{"compound": "2H-SiC", "system": "(0001) plane strained biaxially by +2%", "method": "GFN1-xTB (tight binding)", "average volume per atom [A^3/atom]": 11.7, "observed": "unstrained SiC (P63mc): volume 10.34 Å³/atom (diffraction)"}
{"compound": "In2GaAlSe6", "space_group": "P-6m2", "method": "MACE-MPA-0+D3(BJ) (machine-learned potential)", "formation enthalpy [eV atom⁻¹]": -0.52}
{"compound": "GaSe", "system": "2D sheet, biaxially strained in plane by +4%", "method": "MACE-MPA-0 (machine-learned potential)", "remark": "without LO-TO splitting", "ω_max(Γ) [1/cm]": 266}
{"compound": "ordered RbCl0.5Br0.5", "space_group": "P4/mmm", "system": "(001) plane strained biaxially by +3%", "method": "DFT-PBE", "E_strain [meV atom⁻¹]": 7.094, "mean in-plane normal stress in the tension-positive convention [GPa]": 1.047}
{"compound": "TaWSe2Te2", "space_group": "P3m1", "system": "(0001) plane strained biaxially by +1%", "method": "rev-vdW-DF2", "calculated energy gap [eV]": 0.00}
{"compound": "Ge5Si", "space_group": "P-3m1", "system": "(0001) plane strained biaxially by -1%", "method": "GFN1-xTB (tight binding)", "remark": "without LO-TO splitting", "ω_max(Γ) [1/cm]": 326}
{"compound": "lautite (CuAsS)", "space_group": "Pnma", "method": "DFT-PBEsol", "electronic density of states near the Fermi level (within about 0.4 eV) [states/eV per atom]": 0.105}
{"compound": "SiO2", "space_group": "Pccn", "system": "+3% biaxial strain in (100), no Poisson relaxation", "method": "DFT (r2SCAN)", "m_e* [m_e]": 0.51, "observed": "SiO2 (amorphous): electron mass 0.5 m_e (film, tunnelling effective mass, thermally grown thin oxide, Fowler-Nordheim tunnelling)"}
{"compound": "ordered Zr0.5Ti0.5Si", "space_group": "Pmn21", "system": "+1.5% axial strain in the [100] direction", "method": "DFT-PBE", "a-axis length [Å]": 3.783, "lattice constant b [Å]": 6.727, "unit cell dimension c [Å]": 5.173, "density ρ [g/cc]": 4.926, "⟨d_NN⟩ [Å]": 2.557, "min. Ti–1NN distance [Å]": 2.602}
{"compound": "In2Al2As3Sb", "space_group": "Pm", "method": "DFT-PBEsol", "S-wave velocity of the polycrystalline material [km/s]": 2.490, "Debye temperature Θ_D from the average sound velocity [K]": 275.7}
{"compound": "CoNi2Pd", "space_group": "P3m1", "method": "EAM (force field)", "remark": "without LO-TO splitting", "ω_max(Γ) [1/cm]": 291}
{"compound": "GeSc2Te4", "space_group": "R3m", "method": "r2SCAN+rVV10", "calculated energy gap [eV]": 0.00}
{"compound": "LaSbRu2O6", "space_group": "R3", "method": "DFT-PBE", "electronic density of states near the Fermi level (within about 0.2 eV) [states/eV per atom]": 0.686}
{"compound": "TiMoNi4", "space_group": "F-43m", "method": "DFT-PBEsol", "formation enthalpy [eV atom⁻¹]": -0.16}
{"compound": "cubic SrRuO3", "space_group": "Pm-3m", "method": "DFT (r2SCAN)", "electronic density of states near the Fermi level (within about 0.2 eV) [states/eV per atom]": 0.239, "electron spin polarization in an energy window around E_F [%]": -60.64}
{"compound": "cubic perovskite SrCoO3", "system": "alternating spin-up and spin-down (110) planes", "method": "DFT-PBE", "average volume per atom [A^3/atom]": 11.4, "observed": "SrCoO3 (Pm-3m): volume 11.23 Å³/atom (diffraction)"}
{"compound": "PtNi3Si4", "space_group": "Pm", "method": "DFT-PBE", "a-axis length [Å]": 5.278, "lattice constant b [Å]": 3.436, "unit cell dimension c [Å]": 5.751, "density ρ [g/cc]": 7.698, "⟨d_NN⟩ [Å]": 2.321, "conventional unit cell angle β [deg]": 90.22}
{"compound": "Sn2PtS4Se2", "system": "sheet", "method": "DFT-PBE", "E_vac − E_VBM [eV]": 6.27}
{"compound": "KYHg2Cl8", "space_group": "Cm", "system": "lattice parameters set to KYCd2Cl8 values", "method": "DFT-PBEsol", "⟨d_NN⟩ [Å]": 2.597, "d_avg (Hg site to first-shell neighbours) [Å]": 2.652}
{"compound": "CsCu2Br3", "space_group": "Cmcm", "method": "PBEsol0", "calculated minimum direct band gap [eV]": 3.683, "observed": "optical gap 3.89 eV (powder, photoluminescence excitation peak at room temperature)"}
{"compound": "FeNiO2", "space_group": "C2/m", "system": "-1% axial strain in the [010] direction", "method": "DFT-PBEsol", "remark": "doubtful: the average over energy may be far from the value at the Fermi level itself, and can even change the other way", "electronic density of states near the Fermi level (within about 0.4 eV) [states/eV per atom]": 0.716}
{"compound": "ZrTiS2Se2", "space_group": "Pm", "method": "DFT-PBEsol", "calculated energy gap [eV]": 0.00}
{"compound": "BiVS2Se2", "space_group": "P3m1", "method": "PBE+D3(BJ)", "formation enthalpy [eV atom⁻¹]": -0.31}
{"compound": "NbO2", "space_group": "Pbca", "system": "(001) plane strained biaxially by +1%", "method": "DFT-PBE", "calculated energy gap [eV]": 0.00, "observed": "unstrained NbO2 (I41/a): band gap 0.88 eV"}